Crystal  Space group  experiment  Method  Volume [Å3/atom]
ZrMn4P2  P4_2/mnm  -  r²SCAN  13
Ca8NiC  P-3m1  -  r²SCAN  34
LiZnFeF6  P4_2nm  -  r2SCAN+U  11
Gd5Pd2Bi  I4/mcm  -  r²SCAN  27
CsTlTi2O5  Cm  -  HSEsol  17
Sc(OH)2Br  P63/mmc  -  r2SCAN+rVV10  12
cubic Laves phase GdMg2  -  volume 26.27 Å³/atom (diffraction)  PBE  27
EuNi5InAs2  P4/mmm  -  r²SCAN  15
LuO(SH)  P4/nmm  -  r2SCAN+rVV10  15
pyrophanite (manganese titanate)  R-3  volume 10.89 Å³/atom (diffraction)  PBE  11
YSc3S6  C2/m  -  r²SCAN  23
TiMn2Pt  F-43m  -  PBE  14
Ca3MnFe2O8  Pmn2_1  -  r²SCAN  12
Bi2Th3O8I2  I4mm  -  r2SCAN+rVV10  19
CaPd5  P6/mmm  volume 16.15 Å³/atom (diffraction)  r²SCAN  18
NaLiAu2S4  C2/m  -  HSE06  21